{"formula": "MoCr4Ga", "sg": "F-43m, cubic", "xc": "PET-OMat-S (machine-learned potential)", "remark": "without LO-TO splitting", "top optical phonon [cm-1]": 392}
{"formula": "Mg3LiCu2", "sg": "P4/mmm", "xc": "r2SCAN", "energy of formation [eV/atom]": -0.07}
{"formula": "Fe4Co5", "sg": "I4/mmm, tetragonal", "xc": "optB88-vdW", "remark": "doubtful: it includes the strain energy of another functional's geometry", "energy of formation [eV/atom]": 0.01}
{"formula": "ordered Cs1.5Rb0.5KBi", "sg": "P3m1, trigonal", "xc": "PBEsol", "volume [Å³/atom]": 50.4}
{"formula": "Ca4NiSe5", "sg": "R-3m, rhombohedral", "xc": "MACE-MPA-0 (machine-learned potential)", "bulk modulus [GPa]": 51}
{"formula": "BaEr2NiO5", "sg": "Immm, orthorhombic", "xc": "r2SCAN", "net moment [μB/atom]": 0.89}
{"formula": "BaSrNi2Zn2Ge4", "sg": "C222", "xc": "PET-OMAD-S (machine-learned potential)", "volume [Å³/atom]": 18.9}
{"formula": "Fe10Si", "sg": "C2/m, monoclinic", "case": "spin-restricted", "xc": "r2SCAN", "remark": "doubtful: the cells may differ in a second way, such as a distortion that only some of them made, so their differences needn't come from the stated change", "density of states within about 0.4 eV of the Fermi level [states/eV per atom]": 1.406, "energy relative to the ferromagnetic start [meV per Fe atom]": 854.1}
{"formula": "Ag2ZnSiSSe3", "sg": "Cm, monoclinic", "xc": "HSE06", "theoretical band gap [eV]": 1.61}
{"formula": "Ni2Se3", "sg": "R-3, rhombohedral", "xc": "PBEsol", "volume [Å³/atom]": 16.6}
{"formula": "W3Co2Al3", "sg": "P-62m", "case": "-1.2% biaxial strain in the (11-20) plane", "xc": "PBEsol", "density of states within about 0.2 eV of the Fermi level [states/eV per atom]": 0.654, "energy relative to the unstrained cell [meV/atom]": 3.335, "mean in-plane stress, positive in tension [GPa]": -2.919}
{"formula": "Os3Ge", "sg": "Pm-3m, cubic", "xc": "HSE06", "density of states within about 0.2 eV of the Fermi level [states/eV per atom]": 0.574, "spin polarisation near the Fermi level [%]": -33.59, "largest spin moment on one atom [μB]": 0.909}
{"formula": "TiVO4", "sg": "Pmc2_1, orthorhombic", "xc": "HSE06", "net moment [μB/atom]": 0.17}
{"formula": "Y3CoTe", "sg": "P2_1/m, monoclinic", "xc": "PBEsol+DMFT", "largest lasting moment of a d shell in the paramagnet [μB]": 0.163, "largest instantaneous moment of a d shell [μB]": 1.453, "mass enhancement of the quasiparticles": 1.106}
{"formula": "K2ZrTiO6", "sg": "Cm", "case": "-0.8% uniaxial strain along [100]", "xc": "PBEsol", "energy relative to the unstrained cell [meV/atom]": 0.265, "uniaxial stress, positive in tension [GPa]": -0.804}
{"formula": "HfSe3", "sg": "Cmcm, orthorhombic", "case": "under biaxial strain of -0.5% in the (010) plane", "xc": "HSE06+D3", "longest distance from Hf to its first shell of neighbours [Å]": 2.842, "strain normal to the (010) plane [%]": 0.128}
{"formula": "Cr2MoVN4", "sg": "P-6m2", "case": "-2.25% biaxial strain in the (0001) plane", "xc": "HSE06", "theoretical band gap [eV]": 0.00}
{"formula": "C48H20Cl4", "sg": "P-1, triclinic", "case": "at a pressure of 2 GPa", "xc": "PET-MAD-S 1.6+D3(BJ) (machine-learned potential)", "remark": "without LO-TO splitting", "top optical phonon [cm-1]": 3286}
{"formula": "Ru2Ta2C3", "sg": "C2/m, monoclinic", "xc": "PBEsol", "lowest optical phonon at the zone centre (negative if imaginary) [cm⁻¹]": 123.5}
{"formula": "C12H32N2Se9", "sg": "C2, monoclinic", "xc": "TM", "remark": "doubtful", "mean electron mass [m_e]": 4.50}
{"formula": "CuInSn6", "sg": "R-3, rhombohedral", "case": "[1-100] axis strained uniaxially by -3.6%", "xc": "r2SCAN", "remark": "doubtful", "density of states within about 0.2 eV of the Fermi level [states/eV per atom]": 0.374, "energy relative to the unstrained cell [meV/atom]": -14.00}
{"formula": "MoCuO4", "sg": "Cmmm, orthorhombic", "xc": "HSE06", "bulk modulus [GPa]": 91, "experiment": "MoCuO4 (γ, P-1): bulk modulus = 68 GPa (powder, third-order Birch-Murnaghan fit, B0' = 3.1, high-pressure XRD)"}
{"formula": "Au8Cd3", "sg": "C2/m, monoclinic", "xc": "PBEsol", "volume [Å³/atom]": 17.6}
{"formula": "B1 InAs", "case": "at a pressure of 1 GPa", "xc": "GFN1-xTB (tight binding)", "volume [Å³/atom]": 19.3, "experiment": "InAs (F-43m) at ambient pressure: volume = 27.79 Å³/atom (diffraction)"}